Simulation summary

According to HSE06 hybrid DFT, Ni<sub>2</sub>SrBaSi<sub>2</sub> (Imma, no. 74) has a computed E<sub>gap</sub> of 0.00 eV.
According to r2SCAN+D4, SrBa<sub>4</sub>O<sub>5</sub> (I4/m, no. 87) (+2.25% shear, axes [110] and [001]) has a static dielectric constant ε<sub>0</sub> of 49.1.
According to r2SCAN meta-GGA, chalcopyrite MgSiP<sub>2</sub> (remark: without LO-TO splitting) has an ω<sub>max</sub>(Γ) of 481 cm^-1.
At the r2SCAN meta-GGA level, beta-cristobalite-type GeO<sub>2</sub> (I-42d, no. 122) shows a mean κ<sub>lat</sub> (T = 300 K) of 12.09 W/mK, an in-plane (⊥ c) lattice thermal conductivity at 300 K of 13.50 W/mK, a c-axis phonon thermal conductivity κ<sub>ph</sub> at T = 300 K of 9.280 W/mK and an average κ<sub>L</sub> at 300 K (isotopically pure) of 12.27 W/mK. Experimentally, GeO2 (P42/mnm) has a thermal conductivity of 52.9 W/(m K) (film, 1100 nm, along c, 300 K, time-domain thermoreflectance).